InAl2As3 in No. 156, (11-20)-oriented surface, 6.2 Å thin film by DFT-PBE => E_surf 0.6 J m-2
Fe2AlB2 in Cmmm by DFT-r2SCAN => density of states within about 0.2 eV of the Fermi energy 0.172 states/eV per atom, spin polarization around the Fermi energy 37.73 %, largest atomic spin magnetic moment 1.574 μB [measured: ordered moment = 1 μB (orthorhombic AlFe2B2 type, powder, for Fe, magnetometry)]
Ga4AlN3P2 in No. 160, (11-20)-oriented surface, 6.8 Å thin film by DFT (LDA) => conduction band minimum below the vacuum level 4.2 eV
SnSSe in No. 8, sheet, number of layers: 2 by r²SCAN+D3(BJ) (remark: doubtful) => me* 0.34 m_e
Mn3Co in No. 221 by SCAN (remark: doubtful: it includes the strain energy of another functional's geometry) => enthalpy of mixing ΔH_mix with respect to pure Fm-3m manganese and Fm-3m cobalt 56.96 meV per atom
WP in No. 187, (11-20)-oriented surface, 6.4 Å thin film by DFT-PBEsol => density of states within about 0.2 eV of the Fermi energy 0.590 states/eV per atom
ordered CdS0.8Te0.2 in No. 160 by MACE-MPA-0 (machine-learned potential) => formation energy -0.6 eV atom⁻¹
Mo2S3Se in P21/m by HSE06@PBE => calculated bandgap energy 1.3 eV [measured: Mo2S3Se (alloy, P63/mmc): optical gap = 1.79 eV (1 layer, photoluminescence)]
Ga3AsSb2 in No. 156, germanium atom occupying an antimony lattice site (GeSb) (site 2 of 2), x_Ge = 12.5% by LAK => density of states within about 0.4 eV of the Fermi energy 0.129 states/eV per atom
ordered InSe0.5S0.5 in No. 186 by PBE+D3(BJ) => formation energy -0.5 eV atom⁻¹
WMoGe2Si2 in No. 99, (110)-oriented surface, 9.3 Å thin film by DFT (LDA) (remark: doubtful: it includes the strain energy of another functional's geometry) => E_surf 2.3 J m-2
Y2ScGaN4 in No. 160, neutral interstitial oxygen (O_i), 32 atoms per supercell, pure elements as reference by r²SCAN+D3(BJ) (remark: doubtful: it includes the strain energy of another functional's geometry) => E_form 0.0 eV
ordered Sb2Se1.5Te1.5 in No. 6 by r²SCAN+D3(BJ) => lattice parameter a 7.213 angstrom, length of lattice vector b 4.152 angstrom, c-axis length 10.27 angstrom, crystal density 6.144 g cm⁻³, avg. NN distance rNN 2.845 angstrom, β angle of the conventional unit cell 103.4 °
Ga6As5Sb in P1, neutral Cu interstitial, 24-atom cell, from the pure elements by DFT-PBEsol (remark: doubtful) => E_form 1.6 eV
RuCoNiGe6 in P3m1, As substituting for Ge (next to 1 Co, 6 Ge and 3 Ru), 1 in 24 by DFT-PBE => density of states within about 0.4 eV of the Fermi energy 0.479 states/eV per atom
WPt3 in No. 139 by DFT (LDA) => density of states within about 0.2 eV of the Fermi energy 0.721 states/eV per atom, ⟨vF⟩ 4.090 10⁵ m/s